{"compound": "PbCuSO6H2", "space_group": "P2_1/m", "method": "r²SCAN+rVV10", "electron effective mass for density of states calculations [mₑ]": 3.3, "conduction band effective density of states N_c at room temperature [cm^-3]": 1.5e+20, "energy of the next same-spin conduction band above the lowest conduction band [eV]": 0.00, "exchange splitting between the conduction band minima of the two spin channels [eV]": 1.79, "valence-band hole effective mass [mₑ]": 2.6, "density of states effective mass of holes [mₑ]": 3.2}
{"compound": "yttrium molybdenum oxide Y4Mo4O11", "space_group": "Pbam", "method": "r²SCAN+U", "4d-projected electron count per Y site in the occupied bands": 1.2, "normalized first moment of the occupied Y 4d projected density of states about the VBM [eV]": -3.73, "4d-projected electron count per Mo site in the occupied bands": 4.3, "normalized first moment of the occupied Mo 4d projected density of states about the VBM [eV]": -3.29, "2p-projected electron count per O site in the occupied bands": 4.9, "normalized first moment of the occupied O 2p projected density of states about the VBM [eV]": -3.69}
{"compound": "intermetallic La2Ir", "space_group": "P-3m1", "method": "r²SCAN+rVV10", "CIELAB lightness L*": 69, "CIELAB a*": 11, "CIELAB b*": 7, "C*_ab": 14}
{"compound": "intermetallic La12Co6Zn", "space_group": "Im-3", "method": "r²SCAN", "formation enthalpy [eV per atom]": 0.0}
{"compound": "La2NiGaO6", "space_group": "C2/m", "method": "r²SCAN+U", "hull distance [meV/atom]": 27, "density ρ [g/cc]": 7.15}
{"compound": "K2ZnS2O8", "space_group": "P2_1/c", "experiment": "volume 14.58 Å³/atom (293 K, diffraction)", "method": "r²SCAN", "volume [Å3/atom]": 15}
{"compound": "intermetallic LaYbSn", "space_group": "I4/mmm", "method": "r²SCAN", "volume [Å3/atom]": 32}
{"compound": "barium platinum germanide BaPt3Ge3", "space_group": "Pm-3n", "method": "r²SCAN", "formation enthalpy [eV per atom]": -0.6}
{"compound": "manganese palladium tin antimonide Mn2Pd4SnSb", "space_group": "R-3m", "method": "r²SCAN", "bulk modulus K [GPa]": 132}
{"compound": "palladium copper silicide Pd5Cu2Si", "space_group": "Pbam", "method": "r²SCAN", "ε′(633 nm)": -7.6, "Im(ε) at 633 nm": 18}
{"compound": "SnSr2SbS5", "space_group": "Cmc2_1", "method": "r²SCAN+rVV10", "formation enthalpy [eV per atom]": -1.3}
{"compound": "PuLaH2Cl4", "space_group": "P-6m2", "method": "r²SCAN+rVV10", "1s-projected electron count per H site in the occupied bands": 1.1, "normalized first moment of the occupied H 1s projected density of states about the VBM [eV]": -2.99, "3p-projected electron count per Cl site in the occupied bands": 5.3, "normalized first moment of the occupied Cl 3p projected density of states about the VBM [eV]": -3.87}
{"compound": "W2Bi3SbO12", "space_group": "P1", "method": "HSE", "calculated bandgap [eV]": 2.8}
{"compound": "K4GeP4S12", "space_group": "C2/c", "method": "r²SCAN+rVV10 shifted to the HSE06 gap", "long-wavelength index of refraction": 2.16, "high-frequency dielectric constant": 4.67, "index of refraction n for 589 nm light": 2.26, "birefringence Δn at long wavelengths": 0.195, "Δn(589 nm)": 0.228, "Abbe number (ν_d)": 15}
{"compound": "Sn3Sb", "space_group": "P4/mmm", "method": "r²SCAN+rVV10", "interband part of Im ε(ω) at a photon energy of 0.5 eV": 135, "interband part of Im ε(ω) at a photon energy of 0.75 eV": 69, "interband part of Im ε(ω) at a photon energy of 1 eV": 77, "interband part of Im ε(ω) at a photon energy of 1.25 eV": 44, "interband part of Im ε(ω) at a photon energy of 1.5 eV": 29, "interband part of Im ε(ω) at a photon energy of 2 eV": 13}
{"compound": "EuHI", "space_group": "P4/nmm", "method": "r²SCAN+rVV10", "elastic stiffness constant C11 [GPa]": 69.5, "elastic stiffness constant C12 [GPa]": 15.7, "elastic stiffness constant C13 [GPa]": 19.2, "elastic stiffness constant C33 [GPa]": 17.3, "elastic stiffness constant C44 [GPa]": 20.7, "elastic stiffness constant C66 [GPa]": 27.7}
{"compound": "BaSrPtAg", "space_group": "Amm2", "method": "r²SCAN", "calculated bandgap [eV]": 0.0}
{"compound": "intermetallic Mg2InBi2", "space_group": "P2_1/m", "method": "r²SCAN+rVV10", "NN Mg–Bi separation [angstrom]": 2.92, "NN In–Bi separation [angstrom]": 3.05}
{"compound": "NaTl3In2Br6", "space_group": "C2/m", "method": "r²SCAN+rVV10", "energy offset between the first and second valence bands [eV]": 0.20}
{"compound": "lithium yttrium iodide LiYI3", "space_group": "P2_1/m", "method": "r²SCAN+rVV10", "total magnetic moment per atom [Bohr magnetons per atom]": 0.0}
{"compound": "NiIrPt", "space_group": "P4/nmm", "method": "r²SCAN", "volume [Å3/atom]": 13}
{"compound": "potassium silver calcium bromide K2AgCaBr5", "space_group": "Cmc2_1", "method": "r²SCAN+rVV10", "conduction-band effective mass [mₑ]": 0.37}
{"compound": "Mg4Ag2Zn3", "space_group": "P-3m1", "method": "r²SCAN", "ε′(633 nm)": -29, "Im(ε) at 633 nm": 29}
{"compound": "bismuth nickel rhodium oxide Bi2NiRhO6", "space_group": "P2_1/c", "method": "r²SCAN+U", "product of resistivity and electron mean free path along the least favourable axis [×10⁻¹⁶ Ω m²]": 85.4, "current spin polarisation P [%]": 99}